DFT results

When AgTe (Pnma) is measured, a = 20.1, b = 8.882, c = 4.614 Å (diffraction, on the paper's own axes). At the rev-vdW-DF2 level, AgTe (No. 62) shows a length of lattice vector a of 19.937 Å, a unit-cell edge length b of 8.953 Å and a c-axis lattice parameter of 4.684 Å.